zinc chromium selenide Zn<sub>2</sub>CrSe<sub>3</sub> (space group Imm2, #44)
functional: r²SCAN
maximum local magnetic moment: 3.48 Bohr magnetons
magnetization: 0.33 T
unsigned degree of spin polarisation at E<sub>F</sub>: 100 %
lowest energy among non-FM spin configurations, referenced to FM: 17 meV per magnetic atom

manganese boride MnB (space group Cmcm, #63)
functional: revTPSS
maximum local magnetic moment: 1.76 Bohr magnetons
magnetization: 1.27 T
unsigned degree of spin polarisation at E<sub>F</sub>: 0.00 %
lowest energy among non-FM spin configurations, referenced to FM: 25 meV per magnetic atom
experiment: saturation moment per atom = 0.77 μB (10 K, vibrating-sample magnetometry)

barium ruthenium oxide BaRuO<sub>4</sub> (space group P2<sub>1</sub>/c, #14)
functional: r²SCAN
maximum local magnetic moment: 0.79 Bohr magnetons
magnetization: 0.00 T
lowest energy among non-FM spin configurations, referenced to FM: -5 meV per magnetic atom

intermetallic TiAuAl (space group P6<sub>3</sub>/mmc, #194)
functional: r²SCAN
maximum local magnetic moment: 0.81 Bohr magnetons
magnetization: 0.00 T
unsigned degree of spin polarisation at E<sub>F</sub>: 0.00 %
lowest energy among non-FM spin configurations, referenced to FM: -13 meV per magnetic atom

lithium titanium oxide LiTiO<sub>2</sub> (space group Pmc2<sub>1</sub>, #26)
functional: r²SCAN
maximum local magnetic moment: 0.65 Bohr magnetons
magnetization: 0.16 T
unsigned degree of spin polarisation at E<sub>F</sub>: 52 %
lowest energy among non-FM spin configurations, referenced to FM: -22 meV per magnetic atom

intermetallic Ta<sub>6</sub>Mo<sub>2</sub>FeBe<sub>3</sub> (space group P-3m1, #164)
functional: r²SCAN
maximum local magnetic moment: 2.16 Bohr magnetons
magnetization: 0.00 T
unsigned degree of spin polarisation at E<sub>F</sub>: 0.00 %
lowest energy among non-FM spin configurations, referenced to FM: -31 meV per magnetic atom

iron tantalum oxide FeTaO<sub>4</sub> (space group I4<sub>1</sub>md, #109)
functional: r²SCAN+U
maximum local magnetic moment: 4.00 Bohr magnetons
magnetization: 0.00 T
lowest energy among non-FM spin configurations, referenced to FM: -86 meV per magnetic atom
experiment: FeTaO4 (P42/mnm): ordered moment = 2.96 μB (for Fe, 77 K)

intermetallic MnFeNi<sub>6</sub> (space group P4/mmm, #123)
functional: r²SCAN
maximum local magnetic moment: 3.51 Bohr magnetons
magnetization: 1.40 T
unsigned degree of spin polarisation at E<sub>F</sub>: 66 %
lowest energy among non-FM spin configurations, referenced to FM: 18 meV per magnetic atom

intermetallic DyMnNi<sub>4</sub> (space group F-43m, #216)
functional: r²SCAN
remark: 4f moments left out
maximum local magnetic moment: 4.13 Bohr magnetons
magnetization: 0.81 T
unsigned degree of spin polarisation at E<sub>F</sub>: 72 %
lowest energy among non-FM spin configurations, referenced to FM: 31 meV per magnetic atom

FeCo2Ni (space group Fm-3m)
functional: r²SCAN
maximum local magnetic moment: 2.94 Bohr magnetons
magnetization: 1.87 T
unsigned degree of spin polarisation at E<sub>F</sub>: 59 %
lowest energy among non-FM spin configurations, referenced to FM: 197 meV per magnetic atom

Fe<sub>4</sub>Sb<sub>2</sub>O(CO<sub>2</sub>)<sub>2</sub>F<sub>20</sub> (space group P1, #1)
functional: r²SCAN+U+rVV10
maximum local magnetic moment: 3.97 Bohr magnetons
magnetization: 0.00 T
lowest energy among non-FM spin configurations, referenced to FM: -159 meV per magnetic atom

TiSF (space group Pmmn)
functional: r²SCAN+rVV10
maximum local magnetic moment: 0.39 Bohr magnetons
magnetization: 0.00 T
lowest energy among non-FM spin configurations, referenced to FM: -29 meV per magnetic atom

copper titanium oxide CuTiO<sub>3</sub> (space group Imm2, #44)
functional: r²SCAN+U
maximum local magnetic moment: 0.69 Bohr magnetons
magnetization: 0.00 T
lowest energy among non-FM spin configurations, referenced to FM: -1 meV per magnetic atom

iron boride FeB<sub>2</sub> (space group P6/mmm, #191)
functional: r²SCAN
maximum local magnetic moment: 3.04 Bohr magnetons
magnetization: 1.57 T
unsigned degree of spin polarisation at E<sub>F</sub>: 56 %
lowest energy among non-FM spin configurations, referenced to FM: 205 meV per magnetic atom

strontium aluminum rhodium oxide Sr<sub>2</sub>AlRhO<sub>6</sub> (space group Cm, #8)
functional: r²SCAN
remark: the magnetic order is undecided
maximum local magnetic moment: 0.91 Bohr magnetons
magnetization: 0.00 T
unsigned degree of spin polarisation at E<sub>F</sub>: 0.00 %
lowest energy among non-FM spin configurations, referenced to FM: -1 meV per magnetic atom

L21 Fe<sub>2</sub>TiSb
functional: r²SCAN
maximum local magnetic moment: 1.72 Bohr magnetons
magnetization: 0.00 T
unsigned degree of spin polarisation at E<sub>F</sub>: 0.00 %

K2NiF5 (space group Pnma)
functional: r²SCAN+U
maximum local magnetic moment: 0.89 Bohr magnetons
magnetization: 0.00 T
lowest energy among non-FM spin configurations, referenced to FM: -9 meV per magnetic atom

Li<sub>5</sub>Zn<sub>2</sub>Ni<sub>3</sub>In<sub>5</sub>O<sub>15</sub> (space group Imm2, #44)
functional: r²SCAN
maximum local magnetic moment: 1.62 Bohr magnetons
magnetization: 0.00 T
lowest energy among non-FM spin configurations, referenced to FM: -63 meV per magnetic atom

strontium gadolinium thorium arsenide SrGd<sub>2</sub>ThAs<sub>4</sub> (space group P2/c, #13)
functional: r²SCAN+rVV10
remark: the magnetic order is undecided
maximum local magnetic moment: 7.03 Bohr magnetons
magnetization: 0.00 T
lowest energy among non-FM spin configurations, referenced to FM: -3 meV per magnetic atom

intermetallic Mn<sub>2</sub>Fe<sub>3</sub>Ni<sub>3</sub> (space group Pmm2, #25)
functional: r²SCAN
maximum local magnetic moment: 3.72 Bohr magnetons
magnetization: 2.28 T
unsigned degree of spin polarisation at E<sub>F</sub>: 50 %
lowest energy among non-FM spin configurations, referenced to FM: 34 meV per magnetic atom

hafnium tungsten oxide HfW<sub>24</sub>O<sub>50</sub> (space group P1, #1)
functional: r²SCAN+U
remark: the magnetic order is undecided
maximum local magnetic moment: 0.90 Bohr magnetons
magnetization: 0.00 T
lowest energy among non-FM spin configurations, referenced to FM: -97 meV per magnetic atom

GdB<sub>3</sub>O<sub>6</sub> (space group R-3c, #167)
functional: r²SCAN
maximum local magnetic moment: 6.87 Bohr magnetons
magnetization: 0.00 T
lowest energy among non-FM spin configurations, referenced to FM: -1 meV per magnetic atom

Sc2Sb (space group P4/nmm)
functional: r²SCAN
remark: the magnetic order is undecided
maximum local magnetic moment: 0.32 Bohr magnetons
magnetization: 0.07 T
unsigned degree of spin polarisation at E<sub>F</sub>: 11 %
lowest energy among non-FM spin configurations, referenced to FM: 2 meV per magnetic atom

niobium vanadium oxide Nb<sub>6</sub>V<sub>3</sub>O<sub>11</sub> (space group Cm, #8)
functional: r²SCAN+U
maximum local magnetic moment: 2.14 Bohr magnetons
magnetization: 0.00 T
lowest energy among non-FM spin configurations, referenced to FM: -159 meV per magnetic atom

intermetallic La<sub>4</sub>In<sub>3</sub> (space group I4/mmm, #139)
functional: r²SCAN
remark: the magnetic order is undecided
maximum local magnetic moment: 0.35 Bohr magnetons
magnetization: 0.10 T
unsigned degree of spin polarisation at E<sub>F</sub>: 7 %
lowest energy among non-FM spin configurations, referenced to FM: 3 meV per magnetic atom

VW<sub>3</sub>Se<sub>5</sub>S<sub>3</sub> (space group R3m, #160)
functional: r²SCAN+rVV10
maximum local magnetic moment: 0.41 Bohr magnetons
magnetization: 0.03 T
unsigned degree of spin polarisation at E<sub>F</sub>: 25 %
lowest energy among non-FM spin configurations, referenced to FM: 4 meV per magnetic atom

FePd6 (space group C2/m)
functional: r²SCAN
maximum local magnetic moment: 3.59 Bohr magnetons
magnetization: 0.62 T
unsigned degree of spin polarisation at E<sub>F</sub>: 61 %

Sr2ZnF2 (space group I4/mmm)
functional: r²SCAN
maximum local magnetic moment: 0.17 Bohr magnetons
magnetization: 0.00 T
unsigned degree of spin polarisation at E<sub>F</sub>: 0.00 %
lowest energy among non-FM spin configurations, referenced to FM: -24 meV per magnetic atom

intermetallic Fe<sub>2</sub>Al (space group P-3m1, #164)
functional: revTPSS
maximum local magnetic moment: 2.22 Bohr magnetons
magnetization: 1.42 T
unsigned degree of spin polarisation at E<sub>F</sub>: 13 %
lowest energy among non-FM spin configurations, referenced to FM: 79 meV per magnetic atom

intermetallic Re<sub>3</sub>CoOs (space group Pmma, #51)
functional: r²SCAN
maximum local magnetic moment: 1.26 Bohr magnetons
magnetization: 0.00 T
unsigned degree of spin polarisation at E<sub>F</sub>: 0.00 %
lowest energy among non-FM spin configurations, referenced to FM: -73 meV per magnetic atom

zinc manganese oxide ZnMnO<sub>2</sub> (space group I-42d, #122)
functional: r²SCAN+U
maximum local magnetic moment: 4.01 Bohr magnetons
magnetization: 0.00 T
lowest energy among non-FM spin configurations, referenced to FM: -100 meV per magnetic atom

full-Heusler Cu<sub>2</sub>MnIn
functional: r²SCAN
maximum local magnetic moment: 3.98 Bohr magnetons
magnetization: 0.80 T
unsigned degree of spin polarisation at E<sub>F</sub>: 23 %
lowest energy among non-FM spin configurations, referenced to FM: 54 meV per magnetic atom
experiment: saturation magnetisation = 0.77 T (0 K)